Calculated properties

Within r2SCAN, MgHf3C2N2 (space group R-3m) is found to have a B_0 of 215 GPa.
tetragonal NaBeP (sodium beryllium phosphide) (space group P4/nmm) was studied in r2SCAN, where its B_0 equals 55 GPa.
CuGeO3 (space group R-3) was studied in r²SCAN+U, where its B_0 equals 74 GPa. Measurements on CuGeO3 (Pmma) find a bulk modulus of 40 GPa (energy-dispersive synchrotron X-ray diffraction).
Within r2SCAN, orthorhombic Sc₂SeS₂ (space group Immm) is found to have a B_0 of 61 GPa.
cubic Si₁₉C₄ (space group I4̄3m) was studied in r2SCAN, where its B_0 equals 111 GPa.
tetragonal CsSr₂LaNi₈P₈ (space group P4/nmm) was studied in r2SCAN, where its B_0 equals 70 GPa.
Within r2SCAN, triclinic RuP (ruthenium phosphide) (space group P1̄) is found to have a B_0 of 218 GPa.
rhombohedral CaBi₃O₆ (calcium bismuth oxide) (space group R3̄) was studied in r2SCAN, where its B_0 equals 85 GPa.
Within r2SCAN, CuGaSeS (space group I212121) is found to have a B_0 of 77 GPa.
orthorhombic ZnGaRhO₄ (zinc gallium rhodium oxide) (space group Imma) was studied in r2SCAN, where its B_0 equals 198 GPa.
Within r²SCAN+rVV10, orthorhombic BaGe₂ (barium germanide) (space group Pnma) is found to have a B_0 of 34 GPa.
Within r2SCAN, hexagonal Cu-Al compound Cu₃Al (space group P6₃/mmc) is found to have a B_0 of 152 GPa.